First-principles data

Calculations on ErBi (space group Fm-3m) with the RPA on formation and cohesion (on r²SCAN's orbitals) yield a random-phase-approximation (RPA) formation energy of -1.03 eV/atom. As measured, ErBi (Fm-3m) has a formation enthalpy of -180 kJ/mol (powder, 300 K, direct isoperibolic reaction calorimetry).
Calculations on FeB-type TiSi with the RPA on formation and cohesion (on r²SCAN's orbitals) (remark: from hcp Ti) yield a random-phase-approximation (RPA) formation energy of -0.69 eV/atom. Experiment gives it a formation enthalpy of -39.2 kcal/mol, or -0.85 eV/atom (298 K).
Calculations on La2Ni4SnSb3 (space group P-4m2) with the RPA on formation and cohesion (on r²SCAN's orbitals) (remark: from white Sn) yield a random-phase-approximation (RPA) formation energy of -0.73 eV/atom.
With the RPA on formation and cohesion (on r²SCAN's orbitals), we obtain for In3GaBi4 (space group P-43m) a random-phase-approximation (RPA) formation energy of 0.08 eV/atom and an E_coh (RPA) of 2.45 eV/atom.